Calculated properties

We ran PBEsol on C₂Co₆MgTi (space group P4/mmm) and found that its lowest optical-branch frequency at the BZ center (negative for an imaginary mode) is 109.8 1/cm.
When rutile titanium(IV) oxide (space group P4<sub>2</sub>/mnm, no. 136) (biaxial ε<sub>∥</sub> = -3%, (001) plane) is calculated with PET-OMat-S+D3(BJ) (machine-learned potential), the E(ε) − E(0) is 21.80 meV per atom and the average in-plane normal stress (+ tensile, − compressive) is -11.62 GPa.
When LiCrSSe (space group R3m, no. 160) is calculated with PET-OMat-S (machine-learned potential), the lowest optical-branch frequency at the BZ center (negative for an imaginary mode) is 160.0 1/cm.
We ran revPBE+D3(BJ) on rock-salt silver monobromide and found that its volume per atom is 23 Å3/atom. In the lab, it shows a volume of 24.04 Å³/atom (diffraction).
We ran optB86b-vdW on ZrTi2N3 (space group P-3m1) (P-3m1 order with 33% unlike pairs) and found that its density of states within about 0.4 eV of the Fermi energy is 0.376 states/eV per atom.
When ZrSiO4 (space group F-43m) is calculated with PBEsol (remark: without LO-TO splitting), the ω<sub>max</sub>(Γ) is 1049 1/cm. Measurements on ZrSiO4 (zircon, tetragonal, I41/amd) find a highest zone-centre phonon of 1008 cm⁻¹ (Raman spectroscopy).
We ran revPBE on PdNiGeSi (space group Pmn2<sub>1</sub>, no. 31) (biaxial ε<sub>∥</sub> = +1%, (100) plane) and found that its density of states within about 0.2 eV of the Fermi energy is 0.331 states/eV per atom, its E(ε) − E(0) is 0.812 meV per atom and its average in-plane normal stress (+ tensile, − compressive) is 0.847 GPa.
We ran MACE-MPA-0 (machine-learned potential) on MgCdZn2Se4 (space group P3m1) (remark: without LO-TO splitting) and found that its ω<sub>max</sub>(Γ) is 293 1/cm.
We ran PET-OMat-S (machine-learned potential) on MnCd (space group Pm-3m, no. 221) and found that its Hill-averaged shear modulus G<sub>H</sub> is 24.08 GPa, its E<sub>Hill</sub> is 64.95 GPa, its maximum zone-centre vibrational frequency of the computational cell is 171.5 1/cm and its isotropic Poisson ratio (VRH) is 0.348.
We ran PBE on Zr<sub>3</sub>Fe<sub>3</sub>Ge<sub>2</sub>Si<sub>10</sub> (space group P2, no. 3) and found that its enthalpy of formation is -0.2 eV/atom.
When LiBiO3 (space group R-3) (on the lattice of LiNbO3) is calculated with PBE, the calculated smallest direct gap is 1.575 eV. In experiments on unstrained LiBiO3 (Pccn), the optical gap is 1.7 eV (diffuse reflectance).
When GeSi2C2Sn (space group P3m1) (+1.6% uniaxial strain along [11-20]) is calculated with PBEsol, the volume per atom is 16 Å3/atom.
We ran PBEsol on HgCd3S2Te2 (space group P3m1) and found that its calculated band-gap energy is 0.0 eV.
When Ga<sub>7</sub>AlAs<sub>6</sub>Sb<sub>2</sub> (space group Pm, no. 6) is calculated with MACE-MPA-0 (machine-learned potential), the Hill-averaged shear modulus G<sub>H</sub> is 29.01 GPa and the E<sub>Hill</sub> is 74.32 GPa.
We ran PBE+D3(BJ) on La<sub>5</sub>Pb<sub>3</sub> (space group P6<sub>3</sub>/mcm, no. 193) and found that its density of states within about 0.4 eV of the Fermi energy is 1.090 states/eV per atom.
When GeCSe<sub>4</sub> (space group Cc, no. 9) is calculated with PW91, the enthalpy of formation is 0.3 eV/atom.
When a sheet of In2Ga2SSe3 (-1.5% biaxial strain in its plane) is calculated with PBE, the electron effective mass is 0.23 m_0.
When K<sub>4</sub>Ag<sub>2</sub>AsBi (space group Amm2, no. 38) (biaxial ε<sub>∥</sub> = +3%, (001) plane) is calculated with PET-MAD-S 1.6+D3(BJ) (machine-learned potential), the volume per atom is 33 Å3/atom.
When RhCo (space group Pm-3m, no. 221) is calculated with PET-OMat-S (machine-learned potential), the E − E(P-3m1) is 97.94 meV per atom.
When Cd<sub>2</sub>InGaO<sub>5</sub> (space group P6<sub>3</sub>/mmc, no. 194) (biaxial ε<sub>∥</sub> = +1.6%, (10-10) plane) is calculated with HSE06@PBE, the calculated band-gap energy is 1.5 eV.
We ran HSE06 on a two-dimensional (2D) nanosheet of ScBiSb<sub>2</sub>Te<sub>6</sub> (+0.5% equibiaxial in-plane strain) (remark: doubtful) and found that its electron affinity χ is 3.9 eV.
We ran r2SCAN on CaTaFe4 (space group F-43m) and found that its calculated band-gap energy is 0.0 eV.
When cubic Rb<sub>2</sub>KInF<sub>6</sub> is calculated with r2SCAN, the electron effective mass is 0.56 m_0.
When Fe<sub>5</sub>NiO<sub>8</sub> (space group R-3m, no. 166) (biaxial ε<sub>∥</sub> = +0.5%, (0001) plane) is calculated with LDA (remark: not the ground state; doubtful: the cells may be in different spin or electronic states, so their differences needn't come from the stated change), the density of states within about 0.4 eV of the Fermi energy is 1.193 states/eV per atom, the spin polarization near the Fermi level is -18.22 % and the largest single-site spin moment (m<sub>max</sub>) is 3.681 μ_B.